Computed values

Experimentally, CoNi (alloy, Fm-3m) has a saturation moment per atom of 1.235 μB (magnetic induction).
Q: What does r²SCAN give for CoNi (space group Pmma)?
A: The μ_0M_s is 1.45 T and the spin polarization at E_F is -52 %.

Task: estimate the r²SCAN+U result for RbBe2MoF8 (space group R-3).
Answer: μ_0M_s 0.21 T

Task: estimate the r²SCAN result for Cr2Ni3Rh3 (space group Pmmm).
Answer: μ_0M_s 0.24 T and spin polarization at E_F 71 %

Task: estimate the r²SCAN result for WMo2Cr (space group P4mm).
Answer: μ_0M_s 0.035 T and spin polarization at E_F -14 %

Q: What does r²SCAN+U+rVV10 give for ZnInVCl6 (space group C2)?
A: The μ_0M_s is 0.10 T.

Q: What does r²SCAN give for Rb2PaNp3O12 (space group P1)?
A: The μ_0M_s is 0.066 T.

Q: What does r²SCAN give for Fe3Ni6Al (space group P2_1/m)?
A: The μ_0M_s is 1.26 T and the spin polarization at E_F is -48 %.

Task: estimate the r²SCAN+rVV10 result for TaV3Te8 (space group P-6m2).
Answer: μ_0M_s 0.066 T and spin polarization at E_F 10 %

Q: What does r²SCAN give for Th4Fe13Sn5 (space group P4/mbm)?
A: The μ_0M_s is 0.94 T and the spin polarization at E_F is -26 %.

Task: estimate the r²SCAN+rVV10 result for Tl3Pu2HfS6 (space group C2/m).
Answer: μ_0M_s 0.42 T and spin polarization at E_F 100 %

Q: What does r²SCAN give for Hf4AuC2S (space group P-6m2)?
A: The μ_0M_s is 0.034 T and the spin polarization at E_F is 0.0 %.

Task: estimate the r²SCAN result for Th6Mn23 (space group Fm-3m).
Answer: μ_0M_s 0.65 T and spin polarization at E_F 2 %

Task: estimate the r²SCAN result for Pd8Pt2Zn (space group C2/m).
Answer: μ_0M_s 0.084 T and spin polarization at E_F -15 %

Experiment gives Co2FeSi (L21, Fm-3m) a saturation magnetisation of 1.508 T.
Task: estimate the r²SCAN result for Co2FeSi (space group P4/mmm).
Answer: μ_0M_s 1.53 T and spin polarization at E_F -21 %

Task: estimate the r²SCAN result for W2Fe21P6 (space group Fm-3m).
Answer: μ_0M_s 1.30 T and spin polarization at E_F -81 %

Task: estimate the r²SCAN+U result for Ba3Mn2MoO9 (space group P-3m1).
Answer: μ_0M_s 0.47 T and spin polarization at E_F 100 %